{"formula": "rosiaite-type CaO₆Sb₂", "case": "(112̄2) surface plane", "xc": "r²SCAN", "surface energy σ [J m-2]": 1.2}
{"formula": "α-TiO", "sg": "C2/m", "xc": "r²SCAN", "B_0 [GPa]": 207}
{"formula": "lutetium tin fluoride (LuSnF₇)", "sg": "P2₁/c", "xc": "HSE06", "calculated bandgap energy [eV]": 7.5}
{"formula": "intermetallic ZrTi₃", "sg": "P6₃/mmc", "case": "(213̄2) surface plane", "xc": "GGA-PBEsol", "electron work function [eV]": 3.6}
{"formula": "magnesium iridium silicide (Mg₂Ir₃Si)", "sg": "R3̄m", "case": "(0001) surface plane", "xc": "the study of adsorption in HSE06+D4 (starting from r²SCAN's structures)", "energy change on hydrogen adsorption using the HSE06 hybrid functional with Grimme's D4 dispersion [eV]": -0.75, "HSE06-D4 adsorption energy of CO [eV]": -2.56, "difference in adsorption energies (H minus CO) at the HSE06-D4 level [eV]": 1.81}
{"formula": "zinc indium gallium oxide (Zn₃InGaO₆)", "sg": "R3m", "xc": "HSE06 with spin-orbit coupling", "calculated bandgap energy [eV]": 2.8, "experiment": "Zn3InGaO6 (amorphous): optical gap 2.95 eV (298 K, nominal target composition, film Zn content differs, Tauc plot)"}
{"formula": "Nb6Mo5Os", "sg": "Immm", "case": "(112) surface", "xc": "r²SCAN", "surface energy σ [J m-2]": 3.1}
{"formula": "rhombohedral GeSe", "xc": "r²SCAN+D4", "volume per atom [Å³/atom]": 23, "experiment": "GeSe (Pnma): volume 22.91 Å³/atom (diffraction)"}
{"formula": "intermetallic DyCu₂Ga₂", "sg": "I4/mmm", "xc": "r²SCAN", "B_0 [GPa]": 105}
{"formula": "Ba₂O₇Sb₂", "sg": "Imma", "xc": "r²SCAN for the defects, against the other code's G0W0 band edges", "p-type Fermi-level pinning energy relative to the G₀W₀ valence band maximum [eV]": 1.39, "n-type Fermi-level limit below the G₀W₀ conduction band edge [eV]": -0.61}
{"formula": "KO₃Sb", "sg": "R3̄", "xc": "optB86b-vdW", "calculated bandgap energy [eV]": 2.8}
{"formula": "hafnium molybdenum nitride (HfMoN₂)", "sg": "R3̄m", "xc": "r²SCAN", "net magnetic moment μ [μB/atom]": 0.0}
{"formula": "Er2Co3Si5", "sg": "C2/c", "xc": "r²SCAN", "B_0 [GPa]": 153}
{"formula": "intermetallic Cu₁₅CdGa₄", "sg": "P4/mmm", "case": "(112) surface plane", "xc": "r²SCAN", "surface energy σ [J m-2]": 1.4}
{"formula": "AuCsGeSe₃", "sg": "C2/m", "xc": "HSEsol", "volume per atom [Å³/atom]": 32}
{"formula": "titanium zinc oxide (Ti₃ZnO)", "sg": "Cmcm", "xc": "r²SCAN+rVV10", "volume per atom [Å³/atom]": 13}
{"formula": "PbZn16Ti7O32", "sg": "C2/m", "case": "start: r²SCAN", "xc": "GW (G₀W₀@r²SCAN)", "calculated bandgap energy [eV]": 3.7}
{"formula": "intermetallic Zr₂Au₃Al₅", "sg": "Cmc2₁", "xc": "r²SCAN+rVV10", "volume per atom [Å³/atom]": 17}
{"formula": "pyrite-type O₂Sn", "xc": "r²SCANh", "volume per atom [Å³/atom]": 11, "experiment": "O2Sn (P42/mnm): volume 11.92 Å³/atom (diffraction)"}
{"formula": "gallium aluminum oxide (Ga₃AlO₆)", "sg": "Cm", "case": "(010) surface plane", "xc": "r²SCAN", "surface energy σ [J m-2]": 1.9}
{"formula": "beta-TaON", "sg": "P21/c", "case": "gap: G0W0, wavelength: 589, thickness: 500", "xc": "r²SCAN with independent particles and G0W0's gap, at 589 nm", "refractive index n at 589 nm (below the direct band gap)": 2.84, "Δn at 589 nm (for hν < direct E_g)": 0.250}
{"formula": "F₂₄GeMn₁₅O₄", "sg": "Cm", "xc": "r²SCAN+U", "volume per atom [Å³/atom]": 12}
{"formula": "Sr4Se3S", "sg": "R-3m", "xc": "r²SCAN+rVV10", "formation energy per atom [eV/atom]": -2.4}
{"formula": "thallium neodymium telluride (TlNd₃Te₂)", "sg": "C2/m", "xc": "r²SCAN", "B_0 [GPa]": 54}